How well do first-principles methods describe CaCuBi (P63/mmc)?

Lattice constant c: calculated: PBEsol 8.101 Å | experiment: 8.053 Å (BeZrSi type)
Lattice constant a: calculated: PBEsol 4.53 Å | experiment: 4.559 Å (BeZrSi type); 4.54 Å (single crystal, single-crystal X-ray photographs)